HSE06 fit to orders predicts that FeV(BO3)2 [R-3, no. 148] (transition: Curie) has a mean-field Curie temperature by the fit to orders in HSE06 of 204 K, a Curie-Weiss temperature by the fit to orders in HSE06 of -151 K, a magnon bandwidth by the fit to orders in HSE06 of 53 meV and a spin-wave stiffness by the fit to orders in HSE06 of 151 meV Å².
r2SCAN+rVV10 predicts that TeO2F2 [P21/c, no. 14] has a bulk modulus of 51 GPa.
r2SCAN+rVV10 predicts that LaAl2PBr6 [Ccce, no. 68] has a density of 3.46 g/cm³ and a cohesive energy of 3.86 eV/atom.
r2SCAN+rVV10 predicts that Cu3Ga2Sb3 [P3] has an energy of formation of 0.1 eV per atom.
r2SCAN+rVV10 predicts that InVTe3 [P21/m, no. 11] has a density of 6.09 g/cm³, an energy above competing phases of 22 meV/atom and a cohesive energy of 3.50 eV/atom.
r²SCAN gives Ba2Fe3IrAs4 [P4/nmm, no. 129] a largest atomic moment of 2.91 μB, a magnetisation of 0.00 T, a size of the spin polarisation at Fermi level of 0.00 % and a lead of parallel spins over the best other order of -255 meV per magnetic atom.
r²SCAN predicts that VPd2 [Immm] has a largest atomic moment of 1.56 μB, a magnetisation of 0.00 T, a size of the spin polarisation at Fermi level of 0.00 % and a lead of parallel spins over the best other order of -119 meV per magnetic atom.
PBEsol gives FeB [Cmcm] (remark: the magnetic order is undecided) a largest atomic moment of 1.14 μB, a magnetisation of 0.84 T, a size of the spin polarisation at Fermi level of 55 % and a lead of parallel spins over the best other order of 0.0 meV per magnetic atom. Experiment gives FeB (Pnma) an ordered moment of 1.1 μB (for Fe, 4 K, magnetisation) and a saturation moment per atom of 0.549 μB (powder, magnetometry).
r2SCAN+rVV10 predicts that Tl4SnS3 [Pna21, no. 33] has a bulk modulus of 26 GPa.
r²SCAN predicts that Ti3Cr3GeSiSb [P-6, no. 174] has a net moment of 0.6 μB per atom.
r²SCAN predicts that InVO4 [C2/c, no. 15] has a volume of 12 Å³ per atom. Experimentally, InVO4 (Cmcm) has a volume of 13.53 Å³/atom (diffraction).
r²SCAN predicts that Sr2YAlO5 [Pbcn, no. 60] has a volume of 15 Å³ per atom.
r2SCAN+U predicts that YCoMnO5 [C2/c] has a largest atomic moment of 2.57 μB, a magnetisation of 0.00 T and a lead of parallel spins over the best other order of -7 meV per magnetic atom.
optB86b-vdW predicts that AcInSe2 [I41/amd, no. 141] has a density of 6.41 g/cm³ and an energy above competing phases of 105 meV/atom.
r2SCAN+U gives MnAlO2(BO3) [Cmc21, no. 36] (remark: the magnetic order is undecided) a largest atomic moment of 2.63 μB, a magnetisation of 0.48 T and a lead of parallel spins over the best other order of 0.0 meV per magnetic atom.
r²SCAN predicts that Sr2InAlO5 [P21/c, no. 14] has a density of 5.17 g/cm³, an energy above competing phases of 18 meV/atom and a cohesive energy of 5.46 eV/atom.
r2SCAN+DMFT on the frontier bands at 600 K, paramagnetic gives CaCrO3 [Pnma] (bands: r2scan, kelvin: 600) a lasting local moment by DMFT on the frontier bands of 1.9 μB.
r²SCAN predicts that ThCuSbSe [P21/c, no. 14] has an energy of formation of -1.1 eV per atom.
PBEsol predicts that Fe2Al [P-3m1, no. 164] has a bulk modulus of 169 GPa.
r²SCAN gives Nb4Fe4BeAl15 [P-4m2, no. 115] a net moment of 0.0 μB per atom.
r2SCAN+rVV10 gives CoC [P-3m1, no. 164] (remark: the magnetic order is undecided) a largest atomic moment of 1.96 μB, a magnetisation of 1.11 T, a size of the spin polarisation at Fermi level of 58 % and a lead of parallel spins over the best other order of 0.0 meV per magnetic atom.
r²SCAN predicts that AlTiN [R-3m, no. 166] has an energy of formation of -1.3 eV per atom.
spin-polarised G₀W₀@HSE06 (with PBEsol+U's spin-orbit coupling added) gives Fe2VO4 [Imma] (start: HSE06) a band gap by G0W0 from HSE06 with spin-orbit coupling of 1.43 eV, a splitting of the conduction edge between the spins by G0W0 from HSE06 with spin-orbit coupling of 0.98 eV and a margin from the conduction edge up to the lowest empty d level by G0W0 from HSE06 with spin-orbit coupling of 0.00 eV.
r²SCAN predicts that Cr2MnGe [Cmcm, no. 63] has a largest atomic moment of 3.68 μB, a magnetisation of 0.75 T and a size of the spin polarisation at Fermi level of 14 %.
r²SCAN predicts that Cs2HgPb [Cmcm] has a volume of 48 Å³ per atom.
r²SCAN predicts that a (110)-oriented surface of RbCuHfS3 [Cmcm, no. 63] has a surface energy of 0.5 J/m².
r2SCAN+rVV10 predicts that Sc2MnAlBi [P4/nmm, no. 129] has a net moment of 0.0 μB per atom.
r²SCAN gives Mg3ScAlN4 [Pnnm, no. 58] a density of 3.08 g/cm³, an energy above competing phases of 309 meV/atom and a cohesive energy of 4.60 eV/atom.
r2SCAN+rVV10 gives Ag3Sb [Pm-3m, no. 221] an energy of formation of 0.0 eV per atom. In the lab, Ag3Sb (phase not stated) shows a formation enthalpy of -23 kJ/mol, or -0.0596 eV/atom (298 K).
r2SCAN+rVV10 predicts that BiVSiO6 [P21/c, no. 14] has a volume of 15 Å³ per atom.
r²SCAN gives Cu2ZnO4 [Fd-3m] a bulk modulus of 185 GPa.
PBEsol predicts that the (10-10) surface of La2BeGeSiB [P63mc] has a work function of 2.7 eV.